Simulation summary

When orthorhombic Mo3V2O14 (space group No. 33) is calculated with r2SCAN+U, the electronic permittivity is 5.24, the lowest optical vibration is 31 cm⁻¹, the highest vibration at Γ, with the longitudinal shift is 1035 cm⁻¹, the largest principal refractive index is 2.32 and the largest principal Born charge of Mo is 8.72 e. We ran r²SCAN on Hf3O (space group R-3c) and found that its resistivity at 300 K of a square wire 8 nm wide in r2SCAN is 49.9 μΩ cm. When tetragonal Pt2CaO4 (space group No. 131) is calculated with r²SCAN (remark: the magnetic order is undecided), the largest atomic moment is 0.10 μB, the magnetisation is 0.07 T, the size of the spin polarisation at Fermi level is 26 % and the lead of parallel spins over the best other order is 2 meV per magnetic atom. We ran Boltzmann equation in r2SCAN+U on orthorhombic TiZnLi2O4 (space group No. 31) (temperature: 300) and found that its mean lattice thermal conductivity in r2SCAN+U at 300 K is 14.0 W/(m K), its lattice thermal conductivity in its worst direction at 300 K by the Boltzmann equation in r2SCAN+U is 9.50 W/(m K), its ratio of the best direction's lattice thermal conductivity to the worst's at 300 K by the Boltzmann equation in r2SCAN+U is 1.93, its mean width of the phonons, as a share of their frequency, at 300 K by the Boltzmann equation in r2SCAN+U is 1.12 % and its share of the lattice thermal conductivity that is tunnelling between modes at 300 K by the Boltzmann equation in r2SCAN+U is 1.96 %. When hexagonal Nb3ScO6 (space group No. 189) is calculated with HSE06, the net magnetic moment is 0.00 μB/atom. When SmHgW2O8 (space group P-1) is calculated with HSE06 (remark: 4f levels left out), the computed least direct gap is 4.14 eV and the computed band gap with spin-orbit coupling is 3.81 eV. We ran r²SCAN on Co6Al5Ge (space group Cmmm) and found that its largest atomic moment is 0.71 μB, its magnetisation is 0.00 T, its size of the spin polarisation at Fermi level is 0.00 % and its lead of parallel spins over the best other order is -26 meV per magnetic atom. When cubic Y3Te4 (space group No. 221) (spin-orbit: if heavy) is calculated with the bands' velocities (r2SCAN, with PBEsol's spin-orbit correction), the plasma energy in r2SCAN is 3.25 eV. When zinc-blende Ge0.5Si0.5 (space group No. 216) is calculated with PBEsol, the refractive index by PBEsol's electronic permittivity is 4.13 and the lowest phonon that joins the band edges is 12.1 meV. We ran r2SCAN+rVV10 on CaAg7Al5 (space group Imm2) and found that its net magnetic moment is 0.00 μB/atom. When rhombohedral WTi2B2C2 (space group No. 166) is calculated with r²SCAN, the logarithmic mean energy of the phonons that couple in r2SCAN is 23.9 meV, the London penetration depth without defects in r2SCAN is 52 nm, the coherence length without defects in r2SCAN is 219 nm, the spread of the superconducting gap over the Fermi surface in r2SCAN is 65 % and the product of λ and the phonons' mean square energy in r2SCAN is 874 meV². We ran r2SCAN+rVV10 on goethite (FeO(OH)) (space group Pnma) and found that its bulk modulus is 125 GPa. When FeO(OH) (Pnma) is measured, the bulk modulus is 111 GPa (compression to 24.5 GPa at room temperature).